First-principles data

| formula | symmetry | system | observed | functional | remark | result |
|---|---|---|---|---|---|---|
| Sc2GeSb2S7 | #164 | - | - | HSEsol | - | calculated smallest valence-to-conduction band gap at the same k-point 1.075 eV |
| 4H-silicon carbide | - | +0.8% isotropic strain within the (11-20) plane | unstrained SiC (4H, P63mc): band gap = 3.26 eV (300 K) | GGA-PBEsol | - | calculated bandgap 2.01 eV |
| PbZnSSe | #160 | - | - | GGA-PBE | doubtful | hole effective mass mh* harmonically averaged over directions 0.642 mₑ |
| Ce3Tl | #221 | +2% isotropic strain within the (001) plane | - | SevenNet-0 (machine-learned potential) | - | E_strained − E_unstrained 3.318 meV/atom; mean in-plane stress (negative in compression) 0.836 GPa |
| TaNbCN | Pmm2 | - | - | PET-OMat-S (machine-learned potential) | without LO-TO splitting | ω_max(Γ) 693 1/cm |
| alpha-CsCl | Pm-3m | +0.75% biaxial strain in the (001) plane | unstrained CsCl (Pm-3m): band gap = 8.3 eV | GW (G₀W₀@LDA) | - | calculated bandgap 7.77 eV |
| YBiCr2O6 | #146 | - | - | PET-OMat-S (machine-learned potential) | - | elastic stiffness constant C44 65.66 GPa |
| ordered CoGe0.25Si0.75 | #4 | under 10 GPa | - | r²SCAN | - | mean atomic volume 10.5 Å³/atom |
| Sr3Cr2WO9 | #194 | - | - | r²SCAN | - | net spin moment 0.00 Bohr magnetons per atom |
| ordered PbHf0.5Ti0.5O3 | #25 | - | - | mBJ | doubtful | me* 1.58 mₑ |
| HgSnSeTe | #123 | - | - | vdW-DF-cx | - | mean atomic volume 27.1 Å³/atom |
| WMo3S8 | Cm | -2% uniaxial strain along [010] | - | PET-OMAD-S+D3(BJ) (machine-learned potential) | - | E_strained − E_unstrained 4.872 meV/atom; uniaxial stress (+ tensile, − compressive) -4.846 GPa |
| Mo3Fe2B | P4132 | - | - | GGA-PBE | - | mean atomic volume 13.0 Å³/atom |
| ordered In0.625Ga0.375S | #5 | - | - | HSE06@PBE | - | calculated smallest valence-to-conduction band gap at the same k-point 1.467 eV |
| ScCu2InO4 | #12 | - | - | PBE0 | - | calculated smallest valence-to-conduction band gap at the same k-point 3.460 eV |
| SnHgS2 | #115 | - | - | r²SCAN | - | formation energy from the elements -0.12 eV/atom |
| bcc iron | - | under uniaxial strain of -1.2% in the [001] direction | unstrained Fe (α, Im-3m): ordered moment = 2.175 μB (for Fe, 300 K, spin moment) | LDA | - | density of electronic states g(E) within roughly 0.2 eV on either side of the Fermi level 0.977 states/eV per atom; average Fermi velocity 4.109 10⁵ m/s; spin polarization P close to the Fermi level 43.51 %; largest on-site spin moment 2.112 μ_B |
| ScTe2Bi3Se | #160 | - | - | PBE+D3(BJ) | - | formation energy from the elements -0.29 eV/atom |
| LiNbO3-type magnesium metasilicate | - | under uniaxial strain of -1.6% in the [1-100] direction | unstrained MgSiO3 (Pbca): volume = 10.40 Å³/atom (diffraction) | revPBE | - | mean atomic volume 8.7 Å³/atom |
| W4TaSi7 | #38 | under 4 GPa | - | GGA-PBEsol | - | mean atomic volume 13.8 Å³/atom |
| ordered Na0.75Li0.25NbO3 | #5 | - | - | HSE06@PBE | - | calculated bandgap 5.75 eV |
| Au4Ag5Sn3 | #156 | -2.4% isotropic strain within the (0001) plane | - | GGA-PBEsol | - | lattice strain Δd/d0 of the (0001) planes 2.836 % |
| Ge3Si3N8 | Imm2 | +1.5% biaxial strain in the (001) plane | - | HSE06@PBE | - | calculated smallest valence-to-conduction band gap at the same k-point 3.468 eV |
| Zr2SnPtS8 | #12 | +2.4% isotropic strain within the (100) plane | - | r²SCAN | - | calculated bandgap 0.81 eV |
| cubic SrTiO3 | Pm-3m | +0.5% biaxial strain in the (001) plane | unstrained SrTiO3 (Pm-3m): volume = 11.85 Å³/atom (diffraction) | PET-OMAD-S (machine-learned potential) | - | mean atomic volume 11.9 Å³/atom |
| AgLiS | #63 | +1% isotropic strain within the (010) plane | - | HSE06@PBE | - | calculated bandgap 2.34 eV |
| PdNi | #221 | - | - | GGA-PBE | without LO-TO splitting | ω_max(Γ) 207 1/cm |
| BaPd2As2 | C2/m | - | - | GGA-PBE | - | volumetric mass density 7.564 g cm⁻³; average nearest-neighbor distance 2.736 Å; cell parameter a 11.56 Å; b lattice parameter 4.532 Å; lattice constant c 4.553 Å; conventional unit-cell parameter β 113.1 degrees |
| Mo4InSe8 | #216 | - | - | GGA-PBE | - | largest on-site spin moment 0.000 μ_B |
| Ta2NbSi6 | C222 | -0.5% biaxial strain in the (001) plane | - | GGA-PBE | - | d_max from Nb to its first coordination shell 2.824 Å; lattice strain Δd/d0 of the (001) planes 0.174 % |
| InGa2P3 | #44 | under 4 GPa | - | GGA-PBEsol | - | cell parameter a 3.874 Å; b lattice parameter 11.65 Å; lattice constant c 5.512 Å; volumetric mass density 4.634 g cm⁻³; average nearest-neighbor distance 2.345 Å; shortest center-to-vertex distance in the Ga coordination polyhedron 2.317 Å |
| LuYAl2O6 | #123 | under 20 GPa | - | GGA-PBEsol | - | cell parameter a 3.582 Å; lattice constant c 7.164 Å; volumetric mass density 7.476 g cm⁻³; average nearest-neighbor distance 1.939 Å; mean distance between the lutetium site and the 12 closest atoms 2.532 Å |